DFT-HSE06 run on HgZn7Se8 [Pm] finished: calculated largest gap near EF = 1.709 eV, calculated electronic gap between occupied and empty levels = 1.709 eV
DFT-HSE06 run on Si2Te, two-dimensional crystal finished: calculated largest gap near EF = 0.294 eV, calculated electronic gap between occupied and empty levels = 0.294 eV
DFT-r2SCAN run on CsNaCuP [P21/m], point defect Se_P, substitution level 1/8 finished: calculated largest gap near EF = 0.822 eV, calculated electronic gap between occupied and empty levels = 0.000 eV
r2SCAN+D3(BJ) run on SnPtS3Se [Cm], point defect P_Se (next to 3 Sn), substitution level 1/6 finished: calculated largest gap near EF = 1.004 eV, calculated electronic gap between occupied and empty levels = 0.000 eV
DFT-PBEsol run on K4H2ClBr [P2/m] finished: calculated largest gap near EF = 3.514 eV, calculated electronic gap between occupied and empty levels = 3.514 eV
DD-r2SCANH run on CsScHgF6 [P312], point defect O_F, x_O = 16.7% finished: calculated largest gap near EF = 7.487 eV, calculated electronic gap between occupied and empty levels = 7.487 eV, total spin moment ms of the cell = 1 Bohr magnetons, largest local magnetic moment (spin contribution) = 0.915 Bohr magnetons
DD-r2SCANH run on Al5As2Sb3 [R3m], neutral As-on-Sb antisite (site 2 of 3), 40-atom cell finished: calculated largest gap near EF = 1.493 eV, calculated electronic gap between occupied and empty levels = 1.493 eV
r2SCAN+rVV10 run on wurtzite zinc telluride finished: calculated largest gap near EF = 1.877 eV, calculated electronic gap between occupied and empty levels = 1.877 eV; vs measured: ZnTe (P63mc): band gap = 2.3 eV (nanostructure, micro-photoluminescence of single nanowires at room temperature)
DFT-PBEsol run on LaY3O6 [R3], point defect V_La (q = 0), 70-atom supercell finished: calculated largest gap near EF = 4.099 eV, calculated electronic gap between occupied and empty levels = 0.071 eV
mBJ run on Ga8As5Sb3 [P-4] finished: calculated largest gap near EF = 1.073 eV, calculated electronic gap between occupied and empty levels = 1.073 eV
DFT-HSE06 run on n = 2 Ruddlesden–Popper Sr3Ti2O7, point defect H_O (site 2 of 3), substitution level 1/14 finished: calculated largest gap near EF = 3.471 eV, calculated electronic gap between occupied and empty levels = 0.000 eV; vs measured: undoped Sr3Ti2O7 (I4/mmm): band gap = 3.44 eV (powder, 295 K, diffuse reflectance)
DD-PBE0 run on InGa3P2Sb2 [C2], point defect Al_In, substitution level 1/4 finished: calculated largest gap near EF = 0.878 eV, calculated electronic gap between occupied and empty levels = 0.878 eV
SCAN+rVV10 run on InGa2AlAs4 [P-42m], point defect Mg_In, substitution level 1/4 finished: calculated largest gap near EF = 0.795 eV, calculated electronic gap between occupied and empty levels = 0.000 eV
r2SCAN+D3(BJ)-ATM run on MgCdZn2O4 [Pmm2] finished: calculated largest gap near EF = 1.241 eV, calculated electronic gap between occupied and empty levels = 1.241 eV
DFT-HSE06 run on ZnGa6SnN8 [Pm] finished: calculated largest gap near EF = 2.019 eV, calculated electronic gap between occupied and empty levels = 2.019 eV
rVV10 run on Pb6S2Se3Te [C2/m], point defect P_S, x_P = 25% finished: calculated largest gap near EF = 0.299 eV, calculated electronic gap between occupied and empty levels = 0.000 eV
r2SCANh+SOC run on scandium(III) telluride (Sc2Te3) [C2/m], point defect Te_i (q = 0), 30-atom supercell finished: calculated largest gap near EF = 0.721 eV, calculated electronic gap between occupied and empty levels = 0.721 eV
DFT-HSE06 run on LaScFe2O6 [R3], point defect Sc_Fe (q = 0) (site 1 of 2), 40-atom supercell finished: calculated largest gap near EF = 2.643 eV, calculated electronic gap between occupied and empty levels = 2.643 eV, total spin moment ms of the cell = 35 Bohr magnetons, largest local magnetic moment (spin contribution) = 4.135 Bohr magnetons
AM05 run on SrCaNI [R3m] finished: calculated largest gap near EF = 2.132 eV, calculated electronic gap between occupied and empty levels = 2.132 eV
DFT-PBEsol run on Mg5Zn3O8 [R-3m], Cd substituting for Zn (site 1 of 2), 16.7% Cd finished: calculated largest gap near EF = 1.341 eV, calculated electronic gap between occupied and empty levels = 1.341 eV
DFT-HSE06 run on InAl4As3Sb2 [C2] finished: calculated largest gap near EF = 1.814 eV, calculated electronic gap between occupied and empty levels = 1.814 eV
DFT-HSE06 run on Si4CGe3 [Pmm2], N substituting for C, 1 in 4 finished: calculated largest gap near EF = 0.543 eV, calculated electronic gap between occupied and empty levels = 0.000 eV
DFT-PBEsol run on GaAl6P4As3 [R3m], point defect Ga_P (q = 0) (site 4 of 4), 42-atom supercell (remark: doubtful: the moment doesn't fit the electron count, so bands are partly filled on this k-mesh) finished: calculated largest gap near EF = 0.413 eV, calculated electronic gap between occupied and empty levels = 0.000 eV
DFT-HSE06 run on Ga2AlP3 [Pm] finished: calculated largest gap near EF = 2.270 eV, calculated electronic gap between occupied and empty levels = 2.270 eV
DFT-r2SCAN run on CdZn5SeTe5 [P3m1] finished: calculated largest gap near EF = 1.453 eV, calculated electronic gap between occupied and empty levels = 1.453 eV
DD-r2SCANH run on Al2B5N7 [C2], point defect Pb_Al, substitution level 1/6 finished: calculated largest gap near EF = 3.189 eV, calculated electronic gap between occupied and empty levels = 1.920 eV, total spin moment ms of the cell = 1 Bohr magnetons, largest local magnetic moment (spin contribution) = 0.192 Bohr magnetons
GW (G₀W₀@r2SCAN) run on CrV2MoO6 [R3], point defect Al_Mo, substitution level 1/4 (remark: not the ground state; doubtful) finished: calculated largest gap near EF = 0.821 eV, calculated electronic gap between occupied and empty levels = 0.821 eV
r2SCAN+D3(BJ) run on iridium diphosphide (IrP2) [P21/c], point defect Sb_P (site 2 of 2), x_Sb = 12.5% finished: calculated largest gap near EF = 0.455 eV, calculated electronic gap between occupied and empty levels = 0.455 eV; vs measured: undoped IrP2 (P21/c): optical gap = 1.1 eV (298 K)
DFT-HSE06 run on CdGeTeO6 [P312], neutral Te interstitial, 27-atom cell finished: calculated largest gap near EF = 2.975 eV, calculated electronic gap between occupied and empty levels = 2.975 eV
DFT-HSE06 run on gallium oxide (Ga2O3) [P63/mmc] finished: calculated largest gap near EF = 3.942 eV, calculated electronic gap between occupied and empty levels = 3.942 eV; vs measured: Ga2O3 (β, monoclinic): band gap = 4.6 eV (direct, approximate)
DFT-HSE06 run on vanadium monoselenide (VSe) [Cmcm], point defect Hf_V, substitution level 1/16 finished: calculated largest gap near EF = 1.177 eV, calculated electronic gap between occupied and empty levels = 0.654 eV, total spin moment ms of the cell = 1 Bohr magnetons, largest local magnetic moment (spin contribution) = 2.599 Bohr magnetons
DFT-HSE06 run on rutile tin dioxide, point defect Mo_Sn, substitution level 1/8 (remark: doubtful) finished: calculated largest gap near EF = 1.012 eV; vs measured: undoped SnO2 (P42/mnm): band gap = 3.6 eV (300 K, optical)